Computed values

monoclinic Cu2GeS3 (Cc) (-1% biaxial strain in the (100) plane) was studied in MS1, where its calculated lowest direct band-gap energy E_dir equals 0.564 eV. Experiment gives unstrained Cu2GeS3 (Cc) a band gap of 1.65 eV (powder, 295 K, quantum-efficiency edge). chalcopyrite cadmium silicon arsenide (#122) (-1.5% biaxial strain in the (100) plane) was studied in r²SCAN, where its calculated lowest direct band-gap energy E_dir equals 1.159 eV. When unstrained CdSiAs2 (chalcopyrite, I-42d) is measured, the band gap is 1.6 eV (298 K). Within HSE, wolframite-type InVO4 (P2/c) (+2% biaxial strain in the (100) plane) is found to have a calculated lowest direct band-gap energy E_dir of 2.890 eV. Within sX-LDA, FeO4 (#121) (on the lattice of RuO4) is found to have a calculated lowest direct band-gap energy E_dir of 1.817 eV. Within AM05, CsHgSbCl6 (#149) is found to have a calculated lowest direct band-gap energy E_dir of 2.561 eV. Within HSE, BaZrO3 (BZO) (#148) is found to have a calculated lowest direct band-gap energy E_dir of 6.083 eV, an arithmetic mean of the Voigt and Reuss shear moduli of 43.05 GPa, a modulus of elasticity (Hill average) of 113.9 GPa, an elastic stiffness c11 of 210.3 GPa, an elastic stiffness c12 of 109.0 GPa and an elastic stiffness c13 of 60.17 GPa. As measured, BaZrO3 (Pm-3m) has a Young's modulus of 243 GPa. As measured, BaZrO3 (cubic perovskite, Pm-3m) has a smallest direct gap of 4.86 eV (UV-visible transmittance) and a shear modulus of 103 GPa. Within MS2, Sr2OTe (#129) (at 6 GPa) is found to have a calculated lowest direct band-gap energy E_dir of 1.966 eV. Within HSE12, Ba2HgSbBi (#36) is found to have a calculated lowest direct band-gap energy E_dir of 0.399 eV. C16H11ClO (P1) was studied in HSE06+D3(BJ), where its calculated lowest direct band-gap energy E_dir equals 3.048 eV and its reciprocal of the direction-averaged inverse hole effective mass equals 2.583 m_e. Ge6H12N3OP (#160) was studied in HSE06+D3, where its calculated lowest direct band-gap energy E_dir equals 3.864 eV. ordered MgPbS0.5Se1.5 (#156) was studied in PBEsol+D3(BJ), where its calculated lowest direct band-gap energy E_dir equals 1.679 eV. Within HSE, LuZnPO (R-3m) (-1.2% uniaxial strain along [0001]) is found to have a calculated lowest direct band-gap energy E_dir of 1.980 eV, a strain energy of 1.289 meV per atom and a uniaxial tensile stress (negative in compression) of -2.041 GPa. Within HSE, PbSnO3 (lead metastannate) (#148) (+3% uniaxial strain along [1-100]) is found to have a calculated lowest direct band-gap energy E_dir of 4.297 eV. In the lab, unstrained PbSnO3 (Fd-3m) shows a band gap of 2.8 eV (powder, UV-vis diffuse reflectance). C2H3AgClN (#11) was studied in PBEsol+D3(BJ), where its calculated lowest direct band-gap energy E_dir equals 3.278 eV. ThSe2 (thorium diselenide) (#129) was studied in MS-B86bl, where its calculated lowest direct band-gap energy E_dir equals 0.358 eV. Within rVV10, C23H6F10O2S2 (P-1) is found to have a calculated lowest direct band-gap energy E_dir of 1.377 eV.